Simulation summary

PBE predicts that LiMg (P-6m2, No. 187) ((10-10) plane strained biaxially by -0.75%) has an atomic volume of 21.1 Å³/atom.

PBE+D3(BJ) predicts that rock-salt LaP ((001) plane strained biaxially by -1.5%) has an atomic volume of 26.3 Å³/atom. Experimentally, unstrained LaP (Fm-3m) has a volume of 27.18 Å³/atom (diffraction).

r2SCAN gives glaserite-type K3NaCr2O8 (at 6 GPa) an atomic volume of 13.9 Å³/atom. As measured, K3NaCr2O8 (P-3m1) at ambient pressure has a volume of 15.97 Å³/atom (diffraction).

PBE+D3(BJ) predicts that HfPtS2Se2 (P3m1, No. 156) has an atomic volume of 22.0 Å³/atom.

GFN1-xTB (tight binding) gives GeTi3O8 (Pmmm, No. 47) an atomic volume of 9.3 Å³/atom.

PET-OMat-S (machine-learned potential) predicts that ScNbO4 (P-4m2) has an atomic volume of 11.0 Å³/atom.

PET-OMAD-S (machine-learned potential) gives In2AlAsSb2 (Imm2, No. 44) an atomic volume of 30.4 Å³/atom.

r2SCAN gives In2Ge2O7 (Fd-3m, No. 227) an atomic volume of 10.5 Å³/atom. When In2Ge2O7 (C2/m) is measured, the volume is 12.73 Å³/atom (300 K, diffraction).

PET-MAD-S 1.6 (machine-learned potential) gives ZrTi2VC4 (Pmmm) (-1.2% biaxial strain in the (001) plane) an atomic volume of 10.5 Å³/atom.

r2SCAN predicts that Ba2TiSnO6 (P4/mmm) (-2.4% biaxial strain in the (100) plane) has an atomic volume of 13.0 Å³/atom.

Stillinger-Weber (force field) predicts that zinc-blende CdTe (F-43m) (-1.5% biaxial strain in the (001) plane) has an atomic volume of 33.9 Å³/atom. When unstrained CdTe (F-43m) is measured, the volume is 34.01 Å³/atom (diffraction).

EAM (force field) gives Ru ((10-10) plane strained biaxially by -0.8%) an atomic volume of 13.5 Å³/atom. Experimentally, unstrained Ru (P63/mmc) has a volume of 13.57 Å³/atom (diffraction).

PBEsol+D3(BJ) gives Mg5Se4Te (I-4m2) an atomic volume of 26.6 Å³/atom.

Stillinger-Weber (force field) predicts that 15R-ZnS (R3m) (-2% biaxial strain in the (0001) plane) has an atomic volume of 19.4 Å³/atom. When unstrained ZnS (15-layer polytype, R3m) is measured, the volume is 19.85 Å³/atom (diffraction).

PBE gives Na6AsPSe8 (P-4) (-1.5% biaxial strain in the (001) plane) an atomic volume of 25.1 Å³/atom.

LDA predicts that 1T-HfSe2 has an atomic volume of 23.2 Å³/atom.

LDA predicts that CuGaAl (Pmmm, No. 47) has an atomic volume of 15.5 Å³/atom.

MACE-MPA-0+D3(BJ) (machine-learned potential) predicts that GaN5O14 (I-4, No. 82) ((001) plane strained biaxially by +4.5%) has an atomic volume of 14.8 Å³/atom. In experiments on unstrained GaN5O14 (C2), the volume is 12.78 Å³/atom (173 K, diffraction).

PET-MAD-S 1.6 (machine-learned potential) predicts that TiSnS4 (Imma, No. 74) (ε_[001] = -0.5%, uniaxial) has an atomic volume of 21.8 Å³/atom.

PBEsol gives Mg6S5Te (P3m1, No. 156) an atomic volume of 24.1 Å³/atom.

MACE-MPA-0 (machine-learned potential) predicts that InAlO3 (Cm, No. 8) ((001) plane strained biaxially by -1%) has an atomic volume of 11.6 Å³/atom.

LAK gives Pb2Sn4Se3Te3 (P2/m, No. 10) ((001) plane strained biaxially by -1.2%) an atomic volume of 32.4 Å³/atom.

PET-MAD-S 1.6 (machine-learned potential) gives WC-type HfN an atomic volume of 11.8 Å³/atom. In experiments on HfN (Fm-3m), the volume is 11.53 Å³/atom (diffraction).

MACE-MPA-0 (machine-learned potential) gives Ti6SiSb (P-6m2, No. 187) (at 7.5 GPa) an atomic volume of 15.8 Å³/atom.